DFT results

Crystal & Symmetry & System & Functional & Remark & Calculated band gap [eV] & measured \\
\hline
HfWO5 & Pmc2_1, no. 26 & at the lattice parameters of TiWO5 & r2SCAN & - & 1.18 & - \\
CaF2 & P42/mnm & +3.6% biaxial strain in the (001) plane, other dimensions held & GW (G0W0@PBEsol) & - & 10.09 & unstrained CaF2 (Fm-3m): band gap 12.0 eV (298 K) \\
wurtzite boron phosphide & - & - & GW (G0W0@PBE) & - & 1.65 & BP (F-43m): band gap 2.1 eV \\
InGaMgO4 & R3m, no. 160 & - & PBE+SOC & - & 2.40 & - \\
iron(III) tantalate (FeTaO4) & P2/c, no. 13 & - & LDA+U & - & 1.89 & - \\
MgCdGeSiO6 & R3, no. 146 & +3% biaxial strain in (0001), no Poisson relaxation & PBE0@PBE & - & 4.98 & - \\
Sc2GaAlO6 & R3, no. 146 & - & HSE06 & - & 6.21 & - \\
CrCoNi2B4 & Pm, no. 6 & +1.5% (001) biaxial strain & LDA & - & 0.00 & - \\
In2GaSb3 & Cc, no. 9 & -0.5% (010) biaxial strain & LDA & - & 0.00 & - \\
YCu & Pm-3m & at 4 GPa & PBEsol & - & 0.00 & YCu (B2 (CsCl type), Pm-3m) at ambient pressure: band gap 0 eV (a metal, no gap) \\
SbSn2 & P2, no. 3 & - & PBEsol & - & 0.00 & - \\
CdCl2-type cobalt chloride & R-3m, no. 166 & - & rVV10 & - & 0.51 & optical gap 3.35 eV (single crystal, charge-transfer absorption edge) \\
stannous sulfate (SnSO4) & Pnma, no. 62 & pressurized to 3 GPa & rVV10 & - & 3.52 & - \\
CoNi2Cu & C2/m, no. 12 & -2% (001) biaxial strain & PBE & - & 0.00 & - \\
yttrium niobate (YNbO4) & P2/c, no. 13 & - & PBE & - & 3.38 & YNbO4 (monoclinic fergusonite, C2/c): band gap 4.55 eV (powder, UV-vis diffuse reflectance) \\
PrRh3C2 & P6/mmm, no. 191 & - & PBE & - & 0.00 & - \\
Sn3SeTe2 & P-3m1, no. 164 & - & HSE06 & doubtful: the step to a band edge, which was taken from another method's bands, may not hold here & 0.00 & - \\
Cu2Ga2HfSnO8 & Imm2, no. 44 & - & LDA & - & 0.00 & - \\
AgCaAlAs2 & Pmmm, no. 47 & - & r2SCAN & - & 0.00 & - \\
Ge2P2Te & - & sheet, biaxial in-plane strain ε = -2.4% & PBEsol & - & 0.00 & - \\
W6NiZn & Pm-3, no. 200 & - & LDA & - & 0.00 & - \\
In8Te2Se5S & - & sheet, -3% uniaxial strain in its plane, at right angles to a shortest lattice vector & HSE06@PBE & - & 2.42 & - \\
CSiO4 & Cmmm, no. 65 & - & PBE & doubtful & 1.62 & - \\
WMoS3Te & P3m1 & -4.5% biaxial strain in the (0001) plane & HSE06@PBE & - & 0.90 & - \\